## monoclinic Mo₃WS₆Se₂ (Cm, monoclinic)
TASK results
hole eff. mass (directional harmonic avg.): 0.714 m0

## cubic RbCs₃ (Fm-3m, cubic), +2% biaxial strain in the (111) plane
GGA-PBEsol results
calculated band gap: 0.00 eV

## trigonal WZrSe₂Te₂ (P3m1, trigonal)
optB86b-vdW results
calculated band gap: 0.00 eV

## tetragonal CsI₃ (I4/mmm, tetragonal)
DFT-LDA results
ΔHf: -1.06 eV per atom
experiment: CsI3 (orthorhombic, Pnma): formation enthalpy = -361 kJ/mol

## PbGe3Se4 (Pm), +1.5% biaxial strain in the (001) plane
r2SCAN+rVV10 results
calculated minimum direct energy gap: 1.151 eV

## monoclinic AlGa₂Sb₃ (C2/m, monoclinic)
r²SCAN results
DOS near EF (about ±0.2 eV): 0.331 states/eV per atom

## monoclinic TiNbSi₄ (C2/m, monoclinic)
GGA-PBE results
remark: doubtful: it includes the strain energy of another functional's geometry
ΔHf: -0.47 eV per atom

## rock-salt TaC (Fm-3m)
r²SCAN results
average volume per atom: 11.2 Å³/atom
experiment: volume = 11.04 Å³/atom (diffraction)

## tetragonal InTiLa₂O₆ (P4/mmm, tetragonal)
GGA-PBEsol results
remark: doubtful
DOS near EF (about ±0.2 eV): 0.435 states/eV per atom

## trigonal ScInCu₂O₄ (P-3m1, trigonal)
GGA-PBEsol results
unit cell dimension a: 3.256 Å
length of lattice vector c: 11.44 Å
ρ: 5.546 g/cm^3
mean nearest-neighbour distance: 1.900 Å

## ZnO (F-43m), +1% biaxial strain in the (111) plane
GGA-PBE results
average volume per atom: 12.5 Å³/atom
experiment: unstrained ZnO (P63mc): volume = 11.90 Å³/atom (293 K, diffraction)

## hexagonal ReSeS (P-6m2, hexagonal)
PBE+D3(BJ) results
ΔHf: -0.24 eV per atom

## HfZrO4 (Pc), -3% biaxial strain in the (001) plane
GGA-PBE results
average volume per atom: 11.5 Å³/atom

## orthorhombic TiZr₃O₈ (Amm2, orthorhombic)
mBJ results
remark: doubtful
hole eff. mass (directional harmonic avg.): 1.838 m0

## monoclinic NbTaO₅ (P2/m, monoclinic), +2.4% biaxial strain in the (001) plane
optB88-vdW results
calculated minimum direct energy gap: 2.501 eV

## tetragonal InSi₂TaO₈ (I-4m2, tetragonal)
HSE06@PBE results
calculated minimum direct energy gap: 5.864 eV

## orthorhombic Ag₂Mg₃Li₃ (Amm2, orthorhombic), -1% biaxial strain in the (001) plane
PET-OMat-S (machine-learned potential) results
average volume per atom: 18.4 Å³/atom

## monoclinic Ti₃SiO₈ (P2/m, monoclinic)
GW (G₀W₀@PBE) results
calculated band gap: 3.17 eV

## monoclinic Sb₂SSeI₂ (P2₁/m, monoclinic)
PBE+D3(BJ) results
average volume per atom: 29.8 Å³/atom

## Zn2HgS2Se (P3m1)
TPSS results
calculated minimum direct energy gap: 0.148 eV

## tetragonal PbHg₂P₂ (P-4m2, tetragonal), at 3 GPa
GGA-PBE results
volume strain εV: -4.750 %

## SnGeSi14 (P-42m)
GGA-PBE results
hole eff. mass (directional harmonic avg.): 0.214 m0

## cubic Au₇Fe (Im-3m, cubic)
revPBE results
net magnetic moment μ: 0.41 μB per atom

## CrNiB8 (C2/m)
PET-OMat-S (machine-learned potential) results
wavenumber of the lowest-lying optical phonon at the Brillouin zone centre (negative if imaginary): 165.7 cm-1

## tetragonal InGa₂YN₄ (I-4m2, tetragonal)
PET-MAD-S 1.6 (machine-learned potential) results
ΔHf: -0.50 eV per atom

## orthorhombic VIr₂RuO₈ (Cmm2, orthorhombic)
PET-OMat-S (machine-learned potential) results
wavenumber of the lowest-lying optical phonon at the Brillouin zone centre (negative if imaginary): 169.4 cm-1

## orthorhombic Pb₂Zn₃Ag₃ (Pmm2, orthorhombic)
r²SCAN results
average volume per atom: 20.1 Å³/atom

## SrCaZrTiO6 (P-42c), +2% uniaxial strain along [001]
r2SCAN+D3(BJ)-ATM results
calculated minimum direct energy gap: 3.199 eV

## tetragonal Ni₇FeCo₆ (P4/mmm, tetragonal)
PET-OMat-S (machine-learned potential) results
elastic modulus C11: 142.6 GPa
elastic modulus C12: 249.6 GPa
elastic modulus C13: 134.5 GPa
elastic modulus C33: 316.0 GPa
elastic modulus C44: 114.4 GPa

## orthorhombic KSbO₃ (Pnma, orthorhombic), -1.2% biaxial strain in the (100) plane
PET-OMAD-S (machine-learned potential) results
average volume per atom: 12.4 Å³/atom
experiment: unstrained KSbO3 (R-3): volume = 15.11 Å³/atom (diffraction)

## orthorhombic NbZr₂HfO₈ (Amm2, orthorhombic)
r²SCAN results
remark: doubtful: a missing or small moment may come from starting with too little spin, or none
DOS near EF (about ±0.4 eV): 0.297 states/eV per atom

## PbF2 (Fm-3m), +4.5% shear strain between [110] and [001]
MACE-MPA-0 (machine-learned potential) results
strain energy Es: 2.502 meV per atom
τ: 0.980 GPa